| Compound | Space group | System | Functional | Result | measured |
|---|---|---|---|---|---|
| LaNiCu2 | R3m | - | DFT (PBEsol) | wavenumber of the lowest-lying optical phonon at the Brillouin zone centre (negative if imaginary) 68.35 cm⁻¹; phonon-limited in-plane resistivity ρ_ab at room temperature 19.37 μΩ cm; 300 K lattice-scattering resistivity along c 53.54 μΩ cm; electron-phonon coupling strength λ 0.275; electron MFP at room temperature 7.203 nm | - |
| SrAg5 | P6/mmm | -3% biaxial strain in the (11-20) plane | DFT (PBEsol) | wavenumber of the lowest-lying optical phonon at the Brillouin zone centre (negative if imaginary) 54.06 cm⁻¹ | - |
| 4H-SnS2 | P63mc | +2% biaxial strain in the (0001) plane | rev-vdW-DF2 | wavenumber of the lowest-lying optical phonon at the Brillouin zone centre (negative if imaginary) 28.32 cm⁻¹; lattice thermal conductivity at room temperature, averaged over x, y and z 6.997 W/m-K; κ_lat ⊥ c at room temperature 9.587 W/m-K; κ_L,c(300 K) 1.818 W/m-K; directionally averaged lattice thermal conductivity at room temperature without isotope scattering 7.105 W/m-K | SnS2 (P-3m1): thermal conductivity 3.45 W/(m K) (nanostructure, 16 nm, in the basal plane, 295 K, microfabricated thermoelectric measurement platform) |
| orthorhombic Sr₂Ru₄Si₂AsP | Amm2 | under uniaxial strain of -3% in the [010] direction | MACE-MPA-0 (machine-learned potential) | wavenumber of the lowest-lying optical phonon at the Brillouin zone centre (negative if imaginary) 94.23 cm⁻¹ | - |